DFT results

| Compound | Symmetry | Case | lab value | Theory | Remark | Result |
|---|---|---|---|---|---|---|
| MgZn4STe4 | I-4m2 | - | - | DFT-PBEsol | - | volume 27.0 Å³ per atom |
| rhombohedral Sc2C3N6 | R-3c, No. 167 | P = 10 GPa | - | DFT-PBEsol | - | calculated smallest direct gap 3.047 eV |
| orthorhombic C3H5N3O8 | Cmc2_1, No. 36 | - | - | rVV10 | doubtful | hole mass (harmonic mean over directions) 7.589 m_e |
| cubic FeAc2NaS6 | Fm-3m, No. 225 | - | - | optB88-vdW | - | density of states within about 0.2 eV of the Fermi level 0.723 states/eV per atom; spin polarisation near the Fermi level -55.68 %; largest spin moment on one atom 1.977 μB |
| GaAl3P2Sb2 | Amm2 | -1% uniaxial strain along [001] | - | DFT-r2SCAN | - | volume 24.5 Å³ per atom |
| rhombohedral Ti2MgC | R-3m, No. 166 | [11-20], [0001] shear strain component = +3.6% | - | DFT-r2SCAN | - | mean distance to the nearest neighbour 2.351 Å; shortest distance from Mg to its first shell of neighbours 3.079 Å; longest distance from Mg to its first shell of neighbours 3.208 Å |
| tetragonal Rh2RuHf3 | P4/mmm, No. 123 | - | - | DFT-HSE06 | - | density of states within about 0.2 eV of the Fermi level 0.449 states/eV per atom |
| rhombohedral Mo2Ru2Nb3 | R-3m, No. 166 | - | - | vdW-DF3-opt1 | - | density of states within about 0.2 eV of the Fermi level 0.931 states/eV per atom |
| tetragonal AlCoFe2C | P4/mmm, No. 123 | - | - | DFT-r2SCAN | doubtful | volume 10.8 Å³ per atom |
| tetragonal InFe2Zr | P4/mmm, No. 123 | - | - | DFT-r2SCAN | doubtful: it relaxed to a cell whose proportions differ from the given one's by over 8% | Poisson's ratio (Hill average) 0.336; longitudinal speed of sound in a polycrystal 4.404 km/s; transverse speed of sound in a polycrystal 2.188 km/s; elastic Debye temperature 284.3 K |
| monoclinic NbTi2KO6 | C2/m, No. 12 | - | - | SevenNet-0 (machine-learned potential) | - | volume 13.4 Å³ per atom |
| orthorhombic Zr2BAs | Cmcm, No. 63 | - | - | AM05 | doubtful: it includes the strain energy of another functional's geometry | formation energy -0.83 eV per atom |
| trigonal Ga2Zn2YCa | P-3m1, No. 164 | under biaxial strain of +1% in the (0001) plane | - | DFT-PBEsol | - | density of states within about 0.2 eV of the Fermi level 0.396 states/eV per atom; energy relative to the unstrained cell 1.531 meV/atom; mean in-plane stress, positive in tension 1.445 GPa |
| GaS2 | P-1 | - | - | DFT-r2SCAN | doubtful: it includes the strain energy of another functional's geometry | formation energy -0.58 eV per atom |
| monoclinic MnSc2C2 | C2/m, No. 12 | - | - | DFT-PBEsol | doubtful: two programs disagree under PBEsol | reflectance at 589 nm 43.14 %; extinction coefficient at 589 nm 2.263 |
| monoclinic ferrous pyrophosphate | C2/m, No. 12 | - | Fe2P2O7 (P21/c): volume = 11.11 Å³/atom (298 K, diffraction) | MACE-MPA-0 (machine-learned potential) | doubtful: it relaxed to a cell whose proportions differ from the given one's by over 8% | volume 11.5 Å³ per atom |
| Ag3CuSe2 | R32 | -1.5% biaxial strain in the (11-20) plane | - | DFT-HSE06 | - | volume 21.3 Å³ per atom |
| Al4Co5 | I4/mmm | - | - | HSE12s | - | calculated band gap 0.00 eV |
| rhombohedral TaInF6 | R-3, No. 148 | - | - | DFT-PBEsol | - | mean distance to the nearest neighbour 2.017 Å; mean distance from the In site to its 6 nearest neighbours 2.730 Å |
| Nb4Au | Fmmm | +2.4% uniaxial strain along [001], other dimensions held | - | DFT-PBEsol | - | density of states within about 0.2 eV of the Fermi level 0.869 states/eV per atom; energy relative to the unstrained cell 7.374 meV/atom; uniaxial stress, positive in tension 6.441 GPa |
| trigonal PtVSe2Te2 | P3m1, No. 156 | - | - | r²SCAN+D3(BJ) | - | density 7.840 g/cm³; mean distance to the nearest neighbour 2.589 Å; lattice constant a 3.802 Å; lattice constant c 11.15 Å; mean distance from the V site to its 6 nearest neighbours 2.642 Å |
| trigonal Al3Pt2 | P-3m1, No. 164 | under uniaxial strain of -2.4% in the [0001] direction | - | DFT-HSE06 | - | volume 15.7 Å³ per atom |
| Mg4Zn3O7 | R3m | -3% biaxial strain in the (11-20) plane | - | DFT-r2SCAN | - | lattice constant c 49.72 Å; density 5.287 g/cm³; mean distance to the nearest neighbour 2.047 Å; shortest distance from O to its first shell of neighbours 2.034 Å; longest distance from O to its first shell of neighbours 2.133 Å; strain normal to the (11-20) plane 2.041 % |
| Hf2ZnAl | P4/mmm | - | - | DFT-HSE06 | - | density of states within about 0.2 eV of the Fermi level 0.711 states/eV per atom; mean Fermi velocity 3.727 10⁵ m/s |
| SrSiS3 | Pm-3m | - | - | DFT-HSE06 | - | density of states within about 0.2 eV of the Fermi level 0.271 states/eV per atom |
| trigonal carbon diselenide | P-3m1, No. 164 | - | - | r²SCAN+rVV10 | - | formation energy 1.44 eV per atom |
| hexagonal Pd3V | P6_3/mmc, No. 194 | - | Pd3V (I4/mmm): transverse speed of sound = 2.66 km/s (by ultrasonic measurement, on a polycrystal) | DFT-PBEsol | - | transverse speed of sound in a polycrystal 2.644 km/s; elastic Debye temperature 366.1 K |
| MgY2 | I4/mmm | +1.5% biaxial strain in the (100) plane | - | DFT-PBEsol | - | volume 28.5 Å³ per atom |
| triclinic GaAlZn2Ag2Se6 | P1, No. 1 | under uniaxial strain of -4.5% in the [010] direction | - | DFT-PBEsol | doubtful: the gap is so narrow that the bands may be inverted | electron effective mass 0.08 electron masses |
| cubic GaCoRhTi | F-43m, No. 216 | - | - | DFT-PBEsol | not the ground state | elastic constant C12 187.1 GPa; elastic constant C44 106.5 GPa; largest spin moment on one atom 0.754 μB; Poisson's ratio (Hill average) 0.368; longitudinal speed of sound in a polycrystal 5.610 km/s; transverse speed of sound in a polycrystal 2.564 km/s |
| orthorhombic FeLiCsS2 | Cmme, No. 67 | uud state | - | DFT-PBEsol | - | calculated band gap 0.00 eV |
| orthorhombic FeScC2 | Amm2, No. 38 | - | - | DFT-PBEsol | - | bulk modulus 190 GPa |